Calculated properties

Crystal, Symmetry, observed, Theory, Calculated min. direct gap [eV]
SrMgH4, Cmc21, -, HSE06, 4.21
orthorhombic B1 Be1 N2 Na1, "Ima2, No. 46", -, HSE06, 4.20
rhombohedral K4 Pt3, "R-3m, No. 166", -, HSE06, 1.08
orthorhombic Nb2 O6 Sr1, "Pbcn, No. 60", "Nb2 O6 Sr1 (P21/c): band gap 4.18 eV (powder, UV-vis diffuse reflectance absorption edge)", HSE06, 5.32
orthorhombic Cd1 Na1 O4 V1, "Cmcm, No. 63", -, HSE06, 4.70
monoclinic Cl1 I3 O1 Sr3, "P21/m, No. 11", -, r2SCAN+rVV10, 3.22
tetragonal Bi2 O1 Sr4, "I4/mmm, No. 139", -, HSE06, 1.60
SrHfN2, P4/nmm, -, HSE06, 2.60
cubic Ge1 O6 Sr2 Ti1, "Fm-3m, No. 225", -, HSE06, 4.40
MoRuGe, F-43m, -, HSE06, 0.80
orthorhombic Cl1 F3 In1 Rb1, "Cmcm, No. 63", -, HSE06, 5.33
CdI2, R-3m, "CdI2 (P63mc): smallest direct gap 3.8 eV (at an unstated temperature, by optical reflectivity, on a single crystal)", HSE06, 3.42
NaLi3S2, Pmc21, -, HSE06, 4.67
monoclinic Ag1 Cs1 H2 O2, "C2, No. 5", -, HSE06, 4.21
cubic O6 Ra2 Sb1 Y1, "Fm-3m, No. 225", -, HSE06, 5.33
tetragonal Br1 F4 Na1, "I4/mcm, No. 140", -, HSE06, 4.85
rhombohedral F9 Rb2 Sb1 Si1, "R3m, No. 160", -, HSE06, 7.07
KSn2I5, I4/mcm, -, HSE06, 2.08
rhombohedral Cd1 Cl2, "R-3m, No. 166", "band gap 6.4 eV (single crystal, near-normal-incidence reflectance)", HSE06, 5.13
orthorhombic Au1 Ga1 O3, "Pmma, No. 51", -, HSE06, 2.95
tetragonal As2 H1 Mg2 Na1, "P4mm, No. 99", -, PBE, 1.22
monoclinic F5 S1 Sb1 Sn2, "Pm, No. 6", -, HSE06, 2.82
tetragonal Ga2 Mg1 P4, "I-42m, No. 121", -, r2SCAN+rVV10, 1.06
monoclinic Cd2 Ge3 O8, "C2/m, No. 12", -, HSE06, 3.68